Within PBEsol, In₂GaN₃ (space group P3̄m1, No. 164) (+3% (0001) biaxial strain) is found to have an elastic stiffness coefficient c11 of 199.5 GPa, an elastic stiffness coefficient c12 of 164.9 GPa, an elastic stiffness coefficient c13 of 76.34 GPa, an elastic stiffness coefficient c33 of 330.2 GPa, an elastic stiffness coefficient c44 of 91.53 GPa and an average in-plane stress (tensile positive) of 11.33 GPa.
Within PBEsol, NbW₃ (space group Pm3̄m, No. 221) (at the lattice parameters of NbIr₃) (remark: doubtful) is found to have an elastic stiffness coefficient c11 of 32.00 GPa.
Within PBEsol, ordered PtGe₀.₅Si₀.₅ (space group P4/mmm, No. 123) (remark: doubtful: the cell is unstable against strain in DFT) is found to have an elastic stiffness coefficient c11 of 198.8 GPa, an elastic stiffness coefficient c12 of 159.2 GPa, an elastic stiffness coefficient c13 of 133.9 GPa, an elastic stiffness coefficient c33 of 143.8 GPa and an elastic stiffness coefficient c44 of -18.14 GPa.
Within PBEsol, CaC₂ (space group I4/mmm, No. 139) is found to have an elastic stiffness coefficient c11 of 104.3 GPa, an elastic stiffness coefficient c12 of 31.92 GPa, an elastic stiffness coefficient c13 of 16.97 GPa, an elastic stiffness coefficient c33 of 249.9 GPa and an elastic stiffness coefficient c44 of -2.11 GPa.
HfSiC₂ (space group P4̄m2, No. 115) (-2% (001) biaxial strain) was studied in PBEsol, where its elastic stiffness coefficient c11 equals 360.4 GPa, its elastic stiffness coefficient c12 equals 60.38 GPa, its elastic stiffness coefficient c13 equals 139.1 GPa, its elastic stiffness coefficient c33 equals 326.1 GPa, its elastic stiffness coefficient c44 equals -4.40 GPa and its elastic strain energy equals 9.506 meV per atom.
Within PET-OMat-S (machine-learned potential), TiWRuNi (space group F4̄3m, No. 216) (remark: doubtful: the cell is unstable against strain in DFT) is found to have an elastic stiffness coefficient c11 of 163.8 GPa, an elastic stiffness coefficient c12 of 240.4 GPa and an elastic stiffness coefficient c44 of 47.31 GPa.
Within PBEsol, NaNCS (space group R3m, No. 160) (remark: doubtful: the cell is unstable against strain in DFT) is found to have an elastic stiffness coefficient c11 of 20.12 GPa, an elastic stiffness coefficient c12 of 13.46 GPa, an elastic stiffness coefficient c13 of 15.85 GPa, an elastic stiffness coefficient c33 of 59.72 GPa and an elastic stiffness coefficient c44 of -4.29 GPa.
HfTiSi (space group F-43m) was studied in PBEsol (remark: doubtful: the cell is unstable against strain in DFT), where its elastic stiffness coefficient c11 equals 60.37 GPa, its elastic stiffness coefficient c12 equals 93.13 GPa and its elastic stiffness coefficient c44 equals -21.30 GPa.
LaCuSe₂ (space group R3̄m, No. 166) was studied in PBEsol, where its elastic stiffness coefficient c11 equals 53.06 GPa, its elastic stiffness coefficient c12 equals 28.90 GPa, its elastic stiffness coefficient c13 equals 42.14 GPa, its elastic stiffness coefficient c33 equals 108.1 GPa and its elastic stiffness coefficient c44 equals -1.51 GPa.
RuRhAgCu (space group F4̄3m, No. 216) was studied in PBEsol (remark: doubtful: the cell is unstable against strain in DFT), where its elastic stiffness coefficient c11 equals 184.8 GPa, its elastic stiffness coefficient c12 equals 208.0 GPa and its elastic stiffness coefficient c44 equals 110.4 GPa.
CuRhO₂ (space group R3̄m, No. 166) (at the lattice parameters of CuAlO₂) was studied in PBEsol, where its elastic stiffness coefficient c11 equals 327.0 GPa, its elastic stiffness coefficient c12 equals 243.3 GPa, its elastic stiffness coefficient c13 equals 340.8 GPa, its elastic stiffness coefficient c33 equals 736.5 GPa and its elastic stiffness coefficient c44 equals -2.54 GPa.
RuAgCu₂ (space group I4̄m2, No. 119) was studied in MACE-MPA-0 (machine-learned potential), where its elastic stiffness coefficient c11 equals 142.7 GPa, its elastic stiffness coefficient c12 equals 146.6 GPa, its elastic stiffness coefficient c13 equals 118.8 GPa, its elastic stiffness coefficient c33 equals 184.3 GPa and its elastic stiffness coefficient c44 equals 64.57 GPa.
TiMoAl₂ (space group I4/mmm, No. 139) was studied in PET-OMat-S (machine-learned potential) (remark: doubtful: the cell is unstable against strain in DFT), where its elastic stiffness coefficient c11 equals 123.3 GPa, its elastic stiffness coefficient c12 equals 184.1 GPa, its elastic stiffness coefficient c13 equals 111.8 GPa, its elastic stiffness coefficient c33 equals 209.4 GPa and its elastic stiffness coefficient c44 equals 94.59 GPa.
NiMo (space group Pm3̄m, No. 221) was studied in SevenNet-0 (machine-learned potential) (remark: doubtful: the cell is unstable against strain in DFT), where its elastic stiffness coefficient c11 equals 119.0 GPa, its elastic stiffness coefficient c12 equals 211.7 GPa and its elastic stiffness coefficient c44 equals 48.56 GPa.
Experiment gives Ti3Al (P63/mmc) a C11 of 183.2 GPa (single crystal, rectangular parallelepiped resonance), a C12 of 89 GPa (single crystal, rectangular parallelepiped resonance), a C13 of 62.6 GPa (single crystal, rectangular parallelepiped resonance), a C33 of 225.1 GPa (single crystal, rectangular parallelepiped resonance) and a C44 of 64.1 GPa (single crystal, rectangular parallelepiped resonance). Ti₃Al (space group P6₃/mmc, No. 194) was studied in PET-OMAD-S (machine-learned potential), where its elastic stiffness coefficient c11 equals -505.0 GPa, its elastic stiffness coefficient c12 equals 762.5 GPa, its elastic stiffness coefficient c13 equals 71.35 GPa, its elastic stiffness coefficient c33 equals 189.3 GPa and its elastic stiffness coefficient c44 equals 11.24 GPa.
cuprite-type Ag₂O (external pressure of 12 GPa) was studied in PBEsol, where its elastic stiffness coefficient c11 equals 138.2 GPa, its elastic stiffness coefficient c12 equals 150.2 GPa and its elastic stiffness coefficient c44 equals -16.20 GPa.